Computed values

1. orthorhombic MoW2N3 (Amm2, No. 38), (001) in-plane biaxial strain of +2%, no out-of-plane cell relaxation: WC density of states within about 0.2 eV of the Fermi energy 0.558 states/eV per atom
2. β-HfNBr: DFT-HSE06 computed electronic band gap 2.80 eV
3. CaCu5-type LaCo5 (P6/mmm), at 9 GPa: DFT-PBEsol lattice parameter along the a axis 4.816 Å, lattice constant c 3.890 Å, crystal density 9.213 g cm⁻³, average nearest-neighbour interatomic distance 2.456 Å, min. Co–1NN distance 2.391 Å, longest center-to-vertex distance in the Co coordination polyhedron 2.408 Å; vs measured: LaCo5 (P6/mmm) at ambient pressure: a = 5.109, c = 3.967 Å (293 K, time-of-flight neutron powder diffraction), density = 8.03 g/cm³ (X-ray density)
4. wurtzite AlAs (P63mc): GFN1-xTB (tight binding) bulk modulus B_0 67 GPa; vs measured: AlAs (F-43m): bulk modulus = 74 GPa (X-ray diffraction in a diamond anvil cell)
5. orthorhombic TiLi8GeO8 (Amm2, No. 38): DFT-PBE cell volume per atom 10.0 Å³/atom
6. PbCd3S4 (R3m): DFT-r2SCAN computed lowest direct bandgap 1.811 eV
7. calcite-type FeCO3: DFT-PBEsol (remark: not the ground state) maximum atom-resolved spin moment 3.432 μ_B; vs measured: ordered moment = 5 μB (calcite type, for Fe, neutron diffraction)
8. trigonal ordered CdS0.5Se0.25Te0.25 (P3m1, No. 156), sheared by +2.4% between the [0001] and [1-100] axes: Stillinger-Weber (force field) strain energy E_s 1.441 meV atom⁻¹, shear stress 0.694 GPa
9. tetragonal ordered SrZr0.5Ti0.5O3 (I4/m, No. 87), (110) biaxial strain, ε = -3%: PET-OMat-S (machine-learned potential) cell volume per atom 12.7 Å³/atom
10. hexagonal SiS2 (P6_222, No. 180): SevenNet-l3i5 (machine-learned potential) cell volume per atom 27.6 Å³/atom; vs measured: SiS2 (I-42d): volume = 21.34 Å³/atom (diffraction)
11. orthorhombic ordered In0.5Ga0.5Se (I222, No. 23), (001) biaxial strain, ε = +0.75%: DFT-PBEsol cell volume per atom 24.7 Å³/atom
12. WVO4 (P2/m), +0.75% uniaxial strain along [001]: DFT-PBE net magnetic moment μ 0.00 μB/atom
13. Sr2SnTiO6 (Pmm2): DFT-HSE06 computed lowest direct bandgap 4.195 eV
14. InAsAl2P4 (P3m1): DFT (LDA) (remark: doubtful) density of states within about 0.2 eV of the Fermi energy 0.162 states/eV per atom
15. tetragonal ordered Hf0.5Zr0.5N (P4/mmm, No. 123), (001) in-plane biaxial strain of +1.6%, no out-of-plane cell relaxation: DFT-PBEsol average nearest-neighbour interatomic distance 2.260 Å, min. N–1NN distance 2.260 Å, longest center-to-vertex distance in the N coordination polyhedron 2.298 Å
16. In2Ga2SSe3 (P3m1), -2% biaxial strain in the (0001) plane: PBEsol+D3(BJ) computed electronic band gap 0.67 eV
17. ε-Bi2O3: B3LYP computed lowest direct bandgap 3.757 eV; vs measured: Bi2O3 (β, tetragonal, P-421c): band gap = 2.58 eV
18. trigonal ordered CuAl0.5Ga0.5O2 (P-3m1, No. 164): SevenNet-l3i5 (machine-learned potential) bulk modulus B_0 164 GPa
19. monoclinic Ga2BaO4 (Cc, No. 9): MACE-MPA-0 (machine-learned potential) frequency of the lowest Γ-point optical mode (negative values denote imaginary frequencies) 33.77 cm-1
20. WPI, 2D slab, in-plane ε_xx = ε_yy = -1.5%: DFT-PBE frequency of the lowest Γ-point optical mode (negative values denote imaginary frequencies) 87.08 cm-1
21. MnFePdNi (P3m1): DFT-r2SCAN density of states within about 0.2 eV of the Fermi energy 1.239 states/eV per atom, ⟨v_F⟩ 2.738 10⁵ m/s
22. monoclinic Ga3PAs2 (Cm, No. 8), +2% strain along the [010] axis, no transverse cell relaxation: MACE-MPA-0 (machine-learned potential) strain energy E_s 3.544 meV atom⁻¹, stress along the uniaxial loading direction (positive for tension) 2.448 GPa
23. tetragonal Nb3TiCN3 (P4/mmm, No. 123), (001) biaxial strain, ε = +1%: DFT-r2SCAN cell volume per atom 10.7 Å³/atom
24. tetragonal ordered Ge0.25Si0.75O2 (P-4, No. 81), +3% axial strain in the [100] direction: GLLB-SC computed lowest direct bandgap 8.821 eV
25. bct Sn (I4/mmm, No. 139): PET-OMat-S (machine-learned potential) cell volume per atom 27.9 Å³/atom; vs measured: volume = 29.51 Å³/atom (diffraction)
26. MoTe2, 2D slab, in-plane ε_xx = ε_yy = +0.5%: DFT-PBE VBM depth below vacuum 4.86 eV
27. hexagonal MnSTe (P-6m2, No. 187), at the lattice parameters of ReSTe: DFT-PBEsol net magnetic moment μ 0.46 μB/atom
28. trigonal Ga5BP6 (P3m1, No. 156): PET-OMat-S (machine-learned potential) single-crystal elastic constant C44 46.93 GPa, Poisson's ratio (Hill) 0.241, Vickers hardness predicted by an empirical model 7.847 GPa, longitudinal acoustic velocity (polycrystalline average) 6.241 km s⁻¹, polycrystalline transverse sound velocity 3.644 km s⁻¹, Θ_D (elastic) 448.7 K
29. zincblende BeSe, -3.6% strain along the [111] axis, no transverse cell relaxation: GW (G0W0 from LDA) computed electronic band gap 3.21 eV; vs measured: unstrained BeSe (F-43m): band gap = 4.2 eV
30. CaMn2Sb2 (P-3m1): PET-OMat-S (machine-learned potential) cell volume per atom 26.7 Å³/atom
31. trigonal NiCo2Pt (P3m1, No. 156), -2.4% axial strain in the [1-100] direction: DFT-PBE density of states within about 0.2 eV of the Fermi energy 0.853 states/eV per atom, ⟨v_F⟩ 3.648 10⁵ m/s, spin polarization ratio near the Fermi energy -59.72 %, maximum atom-resolved spin moment 1.805 μ_B
32. monoclinic PbSnO2 (Cm, No. 8): HSE06@PBE computed lowest direct bandgap 2.453 eV